* HfSiO4 [P-42_1m], (100) surface, 4.5 Å film: WC theoretical Eg^dir 5.277 eV
* BiSbSe3 [R3m], 2D sheet, 1 layer: PBEsol+D3(BJ) theoretical Eg^dir 1.149 eV
* 10H-PbI2, 2D sheet, 3 layers: PBE0@PBE theoretical Eg^dir 3.700 eV; vs measured: PbI2 (R-3m): band gap 2.98 eV (film, 1 layer, scanning tunnelling spectroscopy)
* ordered W0.5Mo0.5Te2 [Cm], 2D sheet, 1 layer: LDA theoretical Eg^dir 1.173 eV
* InGaSSe [R3m]: PBE+D3 theoretical Eg^dir 0.827 eV
* ordered Sn0.5Si0.5O2 [C222_1]: LDA theoretical Eg^dir 2.805 eV
* Ga2AlPAs2 [Imm2], (010) surface, 8.0 Å film: HSE06@PBE theoretical Eg^dir 2.197 eV
* Si2GeSn [R3m], (11-20) surface, 6.1 Å film, hydrogen-capped: GGA-PBEsol theoretical Eg^dir 1.338 eV
* 2H-SnS2, 2D sheet, 2 layers: LDA theoretical Eg^dir 1.554 eV; vs measured: bulk SnS2 (CdI2 type (C6), P-3m1): smallest direct gap 2.88 eV (direct transition, optical absorption)
* BaNCSCl [P21/m], (010) surface, 4.6 Å film: GGA-PBE theoretical Eg^dir 4.220 eV
* B-Ta2O5 [C2/c], (001) surface, 5.4 Å film: SCAN theoretical Eg^dir 3.181 eV; vs measured: bulk Ta2O5 (Amm2): band gap 4.0 eV (powder, diffuse reflectance)
* Ga2AlP3 [P3m1], (11-20) surface, 7.7 Å film: HSE06@PBE theoretical Eg^dir 2.283 eV